Computed values

platinum telluride (PtTe) (R3̄m, No. 166), neutral Pt on the Te site, 28-atom cell, Te-rich; PET-OMat-S (machine-learned potential); ΔEf: 2.91 eV
(001)-oriented baddeleyite-type hafnium oxide surface, 5.2 Å film; PBE; CBM depth below vacuum: 2.78 eV; vs experiment: HfO2 (phase not stated): electron affinity = 2.7 eV
(112̄0)-oriented ordered Zr₀.₅Ti₀.₅N surface (P6̄m2, No. 187), 4.6 Å film; LDA; workfunction: 3.65 eV
(110)-oriented L10 AuCu surface (P4/mmm, No. 123), 16.0 Å film; EAM (force field); surface energy γ: 1.42 J m-2
Ta-Ti-Al compound TaTiAl₆ (P6̄m2, No. 187), neutral Ta on the Al site (site 1 of 2), 24-atom cell; PBEsol; average outward displacement of the defect's nearest neighbors: 0.002 angstrom; max. displacement of host atoms: 0.101 angstrom
CaMnSi (P4/nmm); PBE; formation enthalpy: -0.37 eV/atom
lithium aluminum silicide (LiAlSi) (P4/nmm, No. 129), (001)-oriented surface, 6.6 Å film; RPBE+D3; DOS within ~0.2 eV of EF: 0.141 states/eV per atom
HfTi₂Si₃C₆ (P31m, No. 157), neutral missing Si atom, 36-atom cell; r²SCAN+rVV10; calculated maximum bandgap in the neighbourhood of the Fermi energy: 0.938 eV; calculated energy separation between the highest filled and lowest empty states: 0.188 eV
Bi2Ti4O11 (C2/m), neutral Ti interstitial, 34-atom cell, from the pure elements; SevenNet-l3i5 (machine-learned potential); ΔEf: -0.35 eV
tellurobismuthite (bismuth telluride), two-dimensional crystal, 2 layers; PBE+D3(BJ); CBM depth below vacuum: 4.42 eV; vs experiment: Bi2Te3 (R-3m): electron affinity = 5.2 eV
3R-copper indium oxide, neutral missing In atom, 28-atom cell, from the pure elements; MACE-MPA-0 (machine-learned potential); ΔEf: 4.36 eV
strontium gallium aluminum telluride (SrGaAlTe₄) (I222, No. 23), Cs replacing Sr, 1 in 4; RPBE; calculated maximum bandgap in the neighbourhood of the Fermi energy: 1.065 eV; calculated energy separation between the highest filled and lowest empty states: 0.000 eV
Sr2LaFeO6 (R-3), K substituting for Sr, 1 in 6; PBE; unit-cell edge length a: 5.953 angstrom; cell length c: 14.03 angstrom; average distance from the dopant site to its 6 nearest neighbors: 2.854 angstrom; ΔV_atom/V_atom: 0.773 %
PbSnSeTe (R3m), (11-20) surface, 4.5 Å film; LAK; CBM depth below vacuum: 3.45 eV
Ga₆P₅As (C2, No. 5); PBE; CBM effective mass: 0.09 mₑ
cubic BAs (F-43m), (110) surface, 21.9 Å film; PBEsol; CBM depth below vacuum: 4.88 eV
potassium tantalum bismuth oxide (K₂TaBiO₆) (Fm3̄m, No. 225); PBEsol; calculated VBM–CBM gap: 0.77 eV
(001)-oriented FeSi-type chromium monosilicide surface, 6.8 Å film; r2SCAN (remark: doubtful: it includes the strain energy of another functional's geometry); surface energy γ: 2.21 J m-2
Ag2CO3 (P21/m), (001) surface, 4.9 Å film; HSE06@PBE; CBM depth below vacuum: 3.96 eV
3R-molybdenum disulfide (R3m, No. 160), two-dimensional crystal, 1 layer; PBE+D2; CBM depth below vacuum: 4.13 eV; vs experiment: MoS2 (P63/mmc): electron affinity = 4 eV
Co3Pd (Pmmm); MACE-MPA-0 (machine-learned potential); lowest q = 0 optical phonon frequency ν_opt (minus sign if imaginary): 120.6 cm⁻¹
fergusonite YNbO4 (C2/c); HSE06@PBE; calculated smallest direct gap: 5.753 eV; vs experiment: band gap = 4.4 eV (transmittance)
BiSb₃O₂S₄, two-dimensional crystal; SevenNet-l3i5 (machine-learned potential); formation enthalpy: -0.58 eV/atom
SnPS₃ (R3̄, No. 148), two-dimensional crystal, 1 layer; rev-vdW-DF2; mean nearest-neighbor separation: 2.221 angstrom; thickness d from the bottommost to the topmost atom: 3.367 angstrom; unit-cell edge length a: 6.579 angstrom